Calculated properties

formula, symmetry, case, theory, result, experiment
C2 N1 V4, "P4122, no. 91", compare: mixture, PBE against the same mixture, energy in PBE above the mixture of its competing phases 33 meV per atom, -
Sr6La2NiC, P-3m1, -, r²SCAN, formation energy -0.05 eV/atom, -
H4 K2 Pt1, "P4/mmm, no. 123", -, r²SCAN, density 3.68 g/cm³; energy above competing phases 16 meV/atom; cohesive energy 2.86 eV/atom, -
NiAs-type TiTe, P63/mmc, -, GGA-PBEsol, volume 20.4 Å³/atom, volume 20.34 Å³/atom (diffraction)
RaAgSeF, Cmme, -, HSE, volume 25.6 Å³/atom, -
Ba1 Cu6 Si2, "P4/mmm, no. 123", -, r²SCAN+rVV10, magnetic moment 0.00 μB/atom, -
Cs5 Cu4 O9, "Immm, no. 71", -, r²SCAN, lead of parallel spins over the best other order -56.3 meV per magnetic atom, -
Cs1 Cu1 Se1, "Cmce, no. 64", -, r²SCAN+rVV10, magnetic moment 0.00 μB/atom, -
AgAlS2, P-4m2, -, HSE, magnetic moment 0.00 μB/atom, -
NbRuAs, Pnma, no spin, r²SCAN, formation energy -0.56 eV/atom, -
Li1 O6 Os1 Sr3, "R-3c, no. 167", -, r²SCAN+rVV10, calculated least direct gap 1.50 eV, -
Ca1 Mn1 P2, "I-42d, no. 122", -, GGA-PBE, density 3.13 g/cm³; energy above competing phases 384 meV/atom; cohesive energy 3.68 eV/atom; states at Fermi level 0.27 per eV per atom, -
Br3 Cs2 Na1, "Pmmm, no. 47", -, G0W0 with the Bethe-Salpeter equation (from r²SCAN), calculated optical gap by G0W0 and the Bethe-Salpeter equation 5.71 eV; energy of the lowest direct exciton by G0W0 and the Bethe-Salpeter equation 5.72 eV; calculated binding energy of the exciton that the optical gap counts 0.76 eV, -
Mn1 Na2 O4 Ru1, "P2/m, no. 10", "double counting: following, kelvin: 600", "PBEsol+DMFT at 600 K, paramagnetic", paramagnet's gap by DMFT 0.0 eV; paramagnet's largest lasting local moment along one axis by DMFT 3.9 μB; largest instantaneous local moment along one axis by DMFT 3.98 μB, -
C3 F1 Sc1 Ta4, "P-3m1, no. 164", -, r²SCAN+rVV10, volume 12.8 Å³/atom, -
Ca1 Mn6 O10, "C2, no. 5", -, PBE+U, largest atomic moment 4.20 μB; magnetisation 0.87 T; lead of parallel spins over the best other order -14 meV per magnetic atom, -
Au1 Ba3, "R-3c, no. 167", -, r²SCAN, density 4.69 g/cm³; energy above competing phases 5 meV/atom; cohesive energy 2.81 eV/atom; states at Fermi level 0.72 per eV per atom, -
F12 Fe2 Li3 Ni1, "I41md, no. 109", -, a test of r²SCAN+U's magnetic order (no splitting calculated), mean altermagnetic splitting in HSE06 0.000 eV, -
Ba1 C2 O6 Sr1, "Pmn21, no. 31", -, r²SCAN, shear modulus 27 GPa; Young's modulus 71 GPa, -
Ni1 Os1 Se1 Ta2, "P4/nmm, no. 129", -, r²SCAN+rVV10, volume 16.3 Å³/atom, -
HfIrAu, F-43m, -, GGA-PBE, density 15.05 g/cm³; energy above competing phases 386 meV/atom; cohesive energy 5.91 eV/atom; states at Fermi level 0.36 per eV per atom, -
C14 Nb3 Te6, "P-6, no. 174", -, r²SCAN+rVV10, formation energy -0.20 eV/atom, -
In1 Nb1 O8 P2, "C2/m, no. 12", -, r²SCAN, calculated band gap 2.07 eV, -
Bi1 Br1 Mn1 S2, "C2/m, no. 12", -, r²SCAN, density 5.71 g/cm³; energy above competing phases -3 meV/atom; cohesive energy 3.38 eV/atom, -
Al1 Sn1 Sr1, "P63/mmc, no. 194", -, r²SCAN, density 4.48 g/cm³; cohesive energy 3.41 eV/atom; states at Fermi level 0.164 per eV per atom, -
O6 Ru2 Sr1, "P-31m, no. 162", bands: r2scan, r²SCAN, width W of the frontier d bands 2.35 eV; strongest hopping in the frontier d bands 0.372 eV; spread of the frontier d orbitals' levels 0.21 eV, -
Hf2Ti2C3S, P63/mmc, -, r²SCAN, magnetic moment 0.00 μB/atom, -
Ba2 Hg3 I2 O4, "C2/m, no. 12", -, LDA, formation energy -1.42 eV/atom, -
Cr1 K1 Mn1 Te2, "P42/mmc, no. 131", -, HSE, calculated least direct gap 1.61 eV, -
O4 Ru2 Zn1, "Fd-3m, no. 227", kelvin: 600, "PBEsol+DMFT on the frontier bands at 600 K, paramagnetic", "paramagnet's gap by DMFT on the frontier bands 0.0 eV; mass enhancement by DMFT on the frontier bands 3.4; electronic heat capacity coefficient γ by DMFT on the frontier bands, per formula unit 135.0 mJ/(mol K²); paramagnet's lasting local moment along one axis by DMFT on the frontier bands 0.8 μB; instantaneous local moment along one axis by DMFT on the frontier bands 1.02 μB", -
Co1 Cs1 Fe1 O4, "I-4, no. 82", -, r²SCAN, formation energy -1.52 eV/atom, -
B1 Fe1 O3, "P6322, no. 182", -, r²SCAN, formation energy -2.05 eV/atom, -